Calculated properties

Formula, Space group, System, Method, Calculated band gap [eV], experimental value
Y2ZnIn, Fm-3m, +1% biaxial strain in the (110) plane, DFT-HSE06, 0.00, -
ScGe2GaSe5, P3m1, -, DFT-HSE06, 0.00, -
Rb3CuI2, Immm, +0.5% biaxial strain in the (001) plane, DFT-PBEsol, 2.34, -
InGa4AlSb6, P3m1, -, DFT-PBEsol, 0.00, -
Cu3Ga, Pm-3m, -, DFT-HSE06, 0.00, -
TaNb2N3, Cm, -, AM05, 0.00, -
CdZn3STe3, R3m, -, PBEsol+U+SOC, 0.66, -
NaLiCa2AsP, Pmm2, 1 + 1 superlattice, B3PW91, 2.84, -
Mg2ZnO3, I4/mmm, -1.2% uniaxial strain along [110], DFT-HSE06, 4.28, -
wurtzite CdS, P63mc, +2% uniaxial strain along [0001], DFT-r2SCAN, 1.54, unstrained CdS (P63mc): band gap = 2.42 eV (bulk)
Sc6Ni2PdZn3, Cmmm, -, DFT-HSE06, 0.00, -
strontium titanate, P2_1/m, -3% uniaxial strain along [001], DFT-r2SCAN, 4.51, "unstrained SrTiO3 (perovskite, Pm-3m): band gap = 3.27 eV"